DFT results

Compound, Symmetry, Case, Theory, Result, expt.
SrMgAuSiGe, No. 20, -, DFT-PBEsol, bulk modulus B0 69 GPa, -
MgP4, No. 14, -, DFT-PBEsol, volume 19.3 Å³/atom, volume 19.46 Å³/atom (diffraction)
Pb2SnSTe2, No. 156, under biaxial strain of +1.6% in the (0001) plane, DFT-r2SCAN, lowest Γ-point phonon frequency excluding acoustic modes (imaginary reported as negative) -43.47 cm⁻¹, -
YScPd2, No. 225, at the lattice parameters of YScCu2, DFT-r2SCAN, lowest Γ-point phonon frequency excluding acoustic modes (imaginary reported as negative) 79.16 cm⁻¹; electron-phonon coupling strength λ 0.364; electronic MFP λe (T = 300 K) 7.756 nm, -